DFT results

At the r2SCAN+rVV10 level, Os4O5 (Cmcm) shows a calculated E_gap of 0.0 eV.
According to r2SCAN+SOC, Ba2PtHgN (P4/mmm) has a formation energy per atom of -0.7 eV per atom.
At the PET-OMat-S (machine-learned potential) level, Pt3Cu3Al2 (Pmmm) shows a lowest optical phonon frequency at Γ (imaginary shown as negative) of 66.76 cm⁻¹.
At the PET-OMat-S (machine-learned potential) level, SnSi5 (R32) shows a K0 of 74 GPa.
At the LDA level, SnHf2S4Se2 (P3m1) (biaxially strained by -0.75% in the (0001) plane) shows a volume per atom of 22 Å^3/atom.
At the MACE-MPA-0 (machine-learned potential) level, Ni2Pd4Ge3 (Amm2) (+1% biaxial strain in the (001) plane) shows an energy relative to the unstrained structure of 1.112 meV per atom and a half-trace of the in-plane stress tensor (compression negative) of 1.277 GPa.
At the r²SCAN level, Co3Mo (P4/mmm) (remark: doubtful) shows a volume per atom of 12 Å^3/atom. As measured, Co3Mo (P63/mmc) has a volume of 11.69 Å³/atom (diffraction).
At the PBEsol level, PdCaS2O (Cmcm) shows a formation energy per atom of -1.0 eV per atom.
According to HSE06, Tl3Na2RbI6 (C2/m) has an effective mass of electrons of 0.39 mₑ.
According to WC, Sc4C3P (R-3m) has a density of states N(E) averaged over approximately EF ± 0.2 eV of 0.587 states/eV per atom.
According to PBEsol, Zr2VMnGe2 (P-4m2) (remark: doubtful) has a formation energy per atom of -0.7 eV per atom.
At the LDA level, germyl chloride (Cmc21) (biaxially strained by +1% in the (001) plane) shows a volume per atom of 14 Å^3/atom.
At the HSE06 level, Cr2GaNaO8 (C2/m) (biaxially strained by +3.6% in the (100) plane) shows a calculated E_gap of 3.7 eV.
According to HSE06, Al5Ti4Ir (P4/mmm) has a formation energy per atom of -0.6 eV per atom.
At the r²SCAN level, Nb2La2O7 (C2/m) (at the lattice parameters of La2Ti2O7) shows an average nearest-neighbour interatomic distance of 1.984 Å and a mean distance between the niobium site and the 4 closest atoms of 1.901 Å.
According to LDA, MnCdSe2 (Cm) (biaxially strained by +0.8% in the (001) plane) (remark: doubtful) has a hole conductivity effective mass (directional harmonic mean) of 0.339 mₑ.
At the HSE06 level, YbRbSe2 (R-3m) (under biaxial strain of +1% in the (0001) plane, other dimensions fixed) (remark: doubtful: two programs disagree under PBEsol; 4f levels left out) shows a calculated E_gap of 2.9 eV.
According to HSE12s, CoNi4Cu2 (C2/m) has a net magnetization of 0.8 μ_B/atom.
According to r2SCAN+D3(BJ), CH3BCl5NSi (P21/m) has a length of lattice vector a of 7.114 Å, a lattice parameter b of 6.792 Å, a lattice parameter c of 8.917 Å, a theoretical density of 1.897 g/cm3, an average nearest-neighbour interatomic distance of 1.543 Å and a β (conventional cell) of 94.94 degrees. Experiment gives CH3BCl5NSi (P21/m) a = 7.1, b = 6.856, c = 8.973 Å (100 K, X-ray diffraction, on the paper's own axes).
According to r²SCAN, AlGa3NP3 (Pmm2) (at the lattice parameters of Ga3AlNAs3) has an average nearest-neighbour interatomic distance of 2.278 Å and a mean distance between the phosphorus site and the 4 closest atoms of 2.387 Å.
According to HISS, Pt3NiSrS5O3 (Cm) has a maximum spin magnetic moment on a single atom of 1.609 Bohr magnetons.
At the rev-vdW-DF2 level, a sheet of TaS2 shows a density of states N(E) averaged over approximately EF ± 0.2 eV of 0.532 states/eV per atom.
According to PET-OMat-S (machine-learned potential), Ni4Re (I4/m) has an elastic tensor component C44 of 154.3 GPa, a ν_VRH of 0.303, an isotropic aggregate VP of 5.575 km s⁻¹, a speed of sound (shear waves, polycrystal) of 2.963 km s⁻¹ and an elastic-constant Debye temperature TD of 437.0 K.
According to HSE06, Rh7Al (Fm-3m) (remark: doubtful: it includes the strain energy of another functional's geometry) has a formation energy per atom of -0.4 eV per atom.
At the PET-OMat-S (machine-learned potential) level, CuInSeS (P1) (P1 order with 58% unlike pairs) shows a volume per atom of 24 Å^3/atom.
According to LDA, AlGa7Te3Se5 (P3m1) has a hole conductivity effective mass (directional harmonic mean) of 0.170 mₑ.
According to r²SCAN, PdNiSr2 (P63/mmc) has a formation energy per atom of -0.3 eV per atom.
According to PBEsol, GaFeMo (Imm2) (uud state) has a net magnetization of 0.0 μ_B/atom.
At the SevenNet-0 (machine-learned potential) level, YAgSe2 (R-3m) shows a formation energy per atom of -1.2 eV per atom.
At the r²SCAN level, Mo2V7 (C2/m) (at a pressure of 6 GPa) shows a longest V–neighbour distance in the first coordination sphere of 3.022 Å and a change in cell volume of -2.668 %.
At the HSE06+D3 level, β-GaSe (P63/mmc) (-0.5% uniaxial strain along [0001]) shows a strong-absorption onset (α = 10 μm⁻¹) of 3.619 eV, an optical reflectance for 589 nm light of 22.05 %, a n(589 nm) of 2.770, an extinction coefficient k at 589 nm of 0.028, a n(193 nm) of 2.048 and an extinction coefficient k at 193 nm of 2.134. Experiment gives unstrained GaSe (phase not stated) a refractive index of 2.6 (mid-infrared).
At the HSE06 level, HfAg2SeO6 (Fm-3m) (remark: doubtful: two programs disagree under PBEsol) shows a theoretical density of 8.364 g/cm3.